compound & symmetry & system & expt. & method & remark & result \\
\hline
monoclinic (P21/c) Hf0.5Zr0.5O2 with Gd on 3.12% of the cation sites and Ta on 3.12% of the cation sites & - & stress-free, one quasi-random Hf15Zr15GdTaO64 cell & - & r²SCAN+rVV10 & - & ECN of Ta 6.6; mean bond distance of Ta to its bonded neighbours 2.046 angstrom; ECN of O 3.4; mean bond distance of O to its bonded neighbours 2.134 angstrom \\
zinc-blende AlAs & - & Al-site Co (CoAl), net spin 2 μB at charge 0 and 3 μB at charge -1 & - & HSE & - & offset ΔQ of the potential energy curve minima for charge states 0 and -1 1.46 amu^½ Å; max. atomic displacement, 0/-1 0.07 angstrom \\
Ru$_{2}$P & Pnma & - & volume = 13.09 Å³/atom (diffraction) & rev-vdW-DF2 & has imaginary modes & atomic volume 13.2 Å3/atom \\
pristine W(110) & - & H2O adsorbed on a full inhibitor layer of hexamethyldisilazane (bound by SiMe3(NHSiMe3) → Si2C6H18N* + ½ H2; 2.0 per nm²), 1.48 nm² cell & - & transition-state theory on optB88-vdW//r²SCAN+rVV10 & r2SCAN+rVV10 missed its lab check on layers' densities and losses; includes a rearrangement of the surface; some of the layer's molecules broke further as it was packed & molecular desorption activation energy from the local Arrhenius slope at 250 °C 0.56 eV; 150 °C rate constant for desorption as the intact molecule, as log10(k/s⁻¹) 10.2; 250 °C rate constant for desorption as the intact molecule, as log10(k/s⁻¹) 11.5; 350 °C rate constant for desorption as the intact molecule, as log10(k/s⁻¹) 12.3; 450 °C rate constant for desorption as the intact molecule, as log10(k/s⁻¹) 12.9 \\
beta-Ga$_{2}$O$_{3}$ & C2/m & O self-interstitial (O$_{\mathrm{i}}$), charge +1, spin 1/2, about C1 symmetry, nucleus: Ga with 4 O at 1.83 to 1.88 Å, 2.84 Å from the atom with the most spin & - & HSE & - & C$_{Q}$(⁶⁹Ga) 19.2 MHz; η 0.21; site spin magnetisation (Voronoi-cell integration) -0.001 electrons; PAW-sphere p spin population of the atom -0.001 electrons \\
gaseous InH(NMe2) & - & name: (dimethylamido)hydridoindium & - & ωB97X-D3(BJ) & - & In–H interatomic distance (central atom to ligand) 1.755 angstrom; indium–nitrogen distance 2.026 angstrom; bond angle ∠(H–In–N) 115 degrees \\
the aqueous conversion of [CeF3(H2O)5]⁺ (dodecahedral, singlet) to [CeF3(H2O)6]⁺ (tricapped trigonal prismatic, singlet) & - & balanced by liquid water & - & ωB97M-V/SMD//B3LYP-D4 with no outer waters & not checked against measurements & ΔG⦵ at 25 °C 16.5 kJ mol⁻¹ \\
gaseous SnH2F2 & - & name: difluorodihydridotin & - & binary-encounter-Bethe (BEB) theory on Hartree-Fock orbitals with an ωB97M-V threshold & not checked against measurements & electron-impact TICS at 15 eV 0.226 Å²; electron-impact TICS at 20 eV 1.17 Å²; electron-impact TICS at 30 eV 3.11 Å²; electron-impact TICS at 50 eV 4.89 Å²; electron-impact TICS at 70 eV 5.50 Å²; electron-impact TICS at 100 eV 5.65 Å² \\